First-principles data

| compound | space group | case | theory | remark | result | experiment |
|---|---|---|---|---|---|---|
| eitelite Na2Mg(CO3)2 | - | - | DFT (r2SCAN) | - | bulk modulus 76 GPa | bulk modulus 68.6 GPa (single crystal, synchrotron single-crystal XRD in a diamond-anvil cell) |
| danburite (CaSi2B2O8) | - | - | r²SCAN+D4 | - | calculated smallest direct gap 6.53 eV | - |
| CsSnI3 | Pnma | on the r2SCAN+rVV10 structure | an optimally tuned hybrid with spin-orbit coupling | it relaxed far from the starting structure | calculated smallest direct gap 1.14 eV | - |
| chalcopyrite copper indium diselenide | I-42d, tetragonal | - | MS2 | - | compressional wave velocity v_p 3.96 km/s; shear wave velocity 1.97 km/s; θ_D 224 K | longitudinal speed of sound 3.77 km/s (diamond-like, literature experiment), transverse speed of sound 2.1 km/s (diamond-like, literature experiment), Debye temperature 221.9 K (chalcopyrite) |
| pyrochlore silver antimonate | - | - | RPBE | - | cell length a 10.541 Å | a = 10.32 Å (pyrochlore type, X-ray powder diffraction) |
| zincblende beryllium selenide | F-43m, cubic | - | HSEsol | - | calculated electronic band gap 3.3 eV | band gap 4.0 eV |
| cristobalite-type boron phosphate | I-4, tetragonal | - | BEEF-vdW | - | formation enthalpy -2.3 eV per atom | - |
| pyrite-type manganese diselenide | Pa-3, cubic | - | HSEsol | - | calculated electronic band gap 1.6 eV | - |
| ytterbium hexaboride (YbB6) | Pm-3m, cubic | - | optB88-vdW | - | volume per atom 10 A^3/atom | - |
| mohite (dicopper tin trisulfide) | - | - | hybrid DFT (HSE06) | - | volume per atom 20 A^3/atom | volume 20.06 Å³/atom (293 K, diffraction) |
| cesium thiocyanate (CsSCN) | Pnma, orthorhombic | - | DFT (LDA) | - | compressional wave velocity v_p 2.83 km/s; shear wave velocity 1.31 km/s; θ_D 146 K | Debye temperature 132 K (from elastic constants, from room-temperature ultrasonic elastic constants) |
| akermanite dicalcium magnesium disilicate | - | - | BEEF-vdW | - | G_iso 34.9 GPa; polycrystalline elastic modulus E 92.1 GPa; isotropic Poisson ratio ν 0.319; C11 145 GPa; C12 75.9 GPa; C13 43.9 GPa | C11 175 GPa (295 K, piezoelectric resonance), C13 66 GPa (295 K, piezoelectric resonance) |